First-principles data

[PET-OMat-S (machine-learned potential)] Ag2B2S3Se (C2): compression modulus = 84 GPa
[HSEsol] MgNbPt2 (P4/mmm, #123): isotropic shear modulus μ (Hill approximation) = 106.5 GPa, isotropic Young's modulus in the Voigt–Reuss–Hill (VRH) scheme = 268.3 GPa, single-crystal elastic constant C11 = 383.7 GPa, single-crystal elastic constant C12 = 65.28 GPa, single-crystal elastic constant C13 = 132.5 GPa, single-crystal elastic constant C33 = 257.9 GPa
[HSE06 hybrid DFT] Br5Cs2IZr (I4mm, #107): calculated band gap = 3.36 eV
[r2SCAN meta-GGA] Cs2H5KOZr (I4mm, #107), +1% uniaxial strain along [100], other dimensions held: static k value = 9.8
[DFT-LDA] ordered AgBS0.5Se1.5 (C2, #5) (remark: doubtful): hole effective mass (harmonic mean over directions) = 0.317 m0
[DFT (PBEsol)] GaSiTi (Cmcm, #63), at 3 GPa: cell volume per atom = 14.4 A^3/atom
[DFT-LDA] AlAs2B3P2 (P3m1, #156): N(E) within ~0.2 eV of E_F = 0.189 states/eV per atom
[HISS] AlBe2CuTe4 (I-42m, #121): calculated band gap = 2.66 eV
[DFT (PBEsol)] AlLiSe4Zn2 (I-42m, #121): single-crystal elastic constant C13 = 43.39 GPa, single-crystal elastic constant C33 = 71.30 GPa, single-crystal elastic constant C44 = 31.82 GPa, Poisson's ratio (Voigt–Reuss–Hill average) = 0.308, longitudinal wave velocity of the polycrystalline aggregate = 4.310 km s⁻¹, transverse wave speed c_T in a polycrystalline solid = 2.268 km s⁻¹
[DFT (PBEsol)] CInScTi2 (P4/mmm, #123): N(E) within ~0.2 eV of E_F = 0.653 states/eV per atom, isotropic shear modulus μ (Hill approximation) = 101.2 GPa, isotropic Young's modulus in the Voigt–Reuss–Hill (VRH) scheme = 244.1 GPa, single-crystal elastic constant C11 = 303.9 GPa, single-crystal elastic constant C12 = 75.96 GPa, single-crystal elastic constant C13 = 50.50 GPa
[DFT (PBEsol)] O7Sb2Zn2 (C2/c, #15): calculated lowest direct bandgap = 1.755 eV
[HSE06 hybrid DFT] digallium pentatelluride (I4/m, #87), +2.25% uniaxial strain along [100], other dimensions held (remark: without LO-TO splitting): top zone-centre optical mode = 236 cm-1
[MACE-MPA-0+D3(BJ) (machine-learned potential)] InLa2SbTe6 (Cm, #8): enthalpy of formation = -0.78 eV per atom
[TM] AlNaO4Zr (I-4, #82): electron effective mass = 0.60 m0
[DFT-LDA] Ga5N6Sc (P-4m2, #115) (remark: doubtful: it includes the strain energy of another functional's geometry): enthalpy of formation = -1.11 eV per atom
[r2SCAN meta-GGA] ordered Cd0.375Zn0.625O (P3m1, #156): lowest zone-centre optic mode frequency (negative when imaginary) = 23.22 cm-1, lattice thermal conductivity at room temperature, averaged over x, y and z = 9.135 W/(m·K), κ_lat ⊥ c at room temperature = 11.35 W/(m·K), κ_L along the c axis at room temperature = 4.701 W/(m·K), mean κ_lat of the monoisotopic crystal at room temperature = 9.549 W/(m·K)
[SevenNet-0+D3(BJ) (machine-learned potential)] AlCa2O6Ta (Fm-3m, #225), on the lattice of Sr2AlTaO6 (remark: without LO-TO splitting): top zone-centre optical mode = 878 cm-1
[HSE06 hybrid DFT] bismuth indate (Cm, #8): cell volume per atom = 16.4 A^3/atom; vs expt.: BiInO3 (Pna21): volume = 13.99 Å³/atom (diffraction)
[DFT (PBEsol)] AgS8Sc5 (F-43m, #216): hole effective mass (harmonic mean over directions) = 0.811 m0, isotropic shear modulus μ (Hill approximation) = 20.73 GPa, isotropic Young's modulus in the Voigt–Reuss–Hill (VRH) scheme = 57.15 GPa, single-crystal elastic constant C11 = 96.98 GPa, single-crystal elastic constant C12 = 69.18 GPa
[MACE-MPA-0+D3(BJ) (machine-learned potential)] Cu2In2Se5Zn (Cm, #8): isotropic shear modulus μ (Hill approximation) = 19.54 GPa, isotropic Young's modulus in the Voigt–Reuss–Hill (VRH) scheme = 53.01 GPa, Poisson's ratio (Voigt–Reuss–Hill average) = 0.356, longitudinal wave velocity of the polycrystalline aggregate = 3.940 km s⁻¹, transverse wave speed c_T in a polycrystalline solid = 1.861 km s⁻¹, Debye temperature derived from elastic moduli = 216.0 K
[HSEsol] AgCsMgO2 (Cmme, #67): calculated band gap = 2.37 eV
[r²SCAN+rVV10] CaCoO8S2 (C2/m, #12) (remark: doubtful): hole effective mass (harmonic mean over directions) = 8.904 m0
[r2SCAN meta-GGA] AlAu2LiZn (P3m1, #156): cell volume per atom = 16.9 A^3/atom
[r²SCAN+SOC] TiV2 (I4/mmm, #139): cell volume per atom = 14.6 A^3/atom